ZnCdSSe (Cm), +1% biaxial strain in the (001) plane by DFT-HSE06 => calculated smallest direct gap 2.141 eV; vs measured: Cd0.5Zn0.5S0.5Se0.5 (wurtzite, P63mc): band gap 2.45 eV (film, 300 K, optical transmission)
HgZnSe2 (Cm), at 2 GPa by GW (G0W0@HSE06) => calculated band gap 1.16 eV
BaCuSn3 (I4mm), biaxial ε∥ = -0.5%, (100) plane by DFT-HSE06 => volume 27.3 Å³/atom
Mg2Zn4Se3S2Te (P1) by r²SCANh+SOC => calculated band gap 2.94 eV
TlTeS (P1), biaxial ε∥ = +2.25%, (001) plane by DFT-r2SCAN (remark: doubtful) => mean electronic relative permittivity 9.730, long-wavelength refractive index (mean over directions) 3.119
La6InAgZn4 (I4/mmm), +2.4% axial strain in the [001] direction by DFT-HSE06 => volume 28.1 Å³/atom
FeCo2Al4 (I4/mmm) by optB88-vdW => energy of formation -0.48 eV/atom
CoPdAgIn (Pmmm), +3% shear strain between [001] and [010] by AM05+SOC => calculated band gap 0.00 eV
ordered CdSe0.5Te0.5 (I-42d) by DFT-HSE06 => calculated band gap 1.42 eV
Cs2SnCl3I (I4mm) by DFT-PBEsol => volume 39.5 Å³/atom
Fe5Sn (P-3m1) by DFT-r2SCAN (remark: without LO-TO splitting) => top optical phonon 302 cm-1
YGaAl2N4 (Pmm2), +2.4% axial strain in the [010] direction by r²SCAN+D3(BJ)-ATM => calculated smallest direct gap 2.859 eV
Hf2CuPdAl2 (C2/m) by SevenNet-0 (machine-learned potential) => energy of formation -0.54 eV/atom
rhombohedral graphite (C) (R-3m), -1.6% biaxial strain in the (0001) plane by r²SCAN+rVV10 => lattice constant a 2.418 Å, lattice constant c 9.986 Å, density 2.367 g/cm³, mean distance to the nearest neighbour 1.396 Å, shortest distance from C to its first shell of neighbours 1.396 Å, longest distance from C to its first shell of neighbours 1.396 Å; vs measured: unstrained C (graphite 3R, R-3m): a = 2.46, c = 10.03 Å; unstrained C (hex, P63/mmc): density 2.26 g/cm³
ordered W1.5Mo1.5Ru (P-4m2) by r²SCAN+SOC => density of states within about 0.2 eV of the Fermi level 1.018 states/eV per atom
CaAgCuSi2 (I-4m2), P = 1.5 GPa by DFT (LDA) => volume 16.5 Å³/atom
Cd4ZnSe2Te3 (Imm2) by r²SCAN0 => volume 30.9 Å³/atom
CaClAt (P4/nmm) by rev-vdW-DF2 => highest zone-centre vibration of the computed cell 241.4 cm⁻¹
wurtzite ZnTe (P63mc), +3% biaxial strain in the (11-20) plane, other dimensions held by DFT-HSE06 => lowest optical phonon at the zone centre (negative if imaginary) 46.18 cm⁻¹
MgPb7SSe7 (P3m1) by DFT-r2SCAN => volume 34.4 Å³/atom
CsTaOBrCl3 (P1) by DFT-PBEsol => volume 28.5 Å³/atom
Hf3Sc5In (Imm2) by rev-vdW-DF2 (remark: doubtful: it includes the strain energy of another functional's geometry) => energy of formation -0.07 eV/atom
Cs2TiBr6 (Fm-3m), on the lattice of Cs2ZrBr6 by DFT-HSE06 => calculated band gap 2.89 eV; vs measured: unstrained Cs2TiBr6 (Fm-3m): optical gap 1.88 eV (powder, indirect optical onset)
ordered Mg0.25Hg0.75Te (P-43m) by DFT-PBEsol => bulk modulus 40 GPa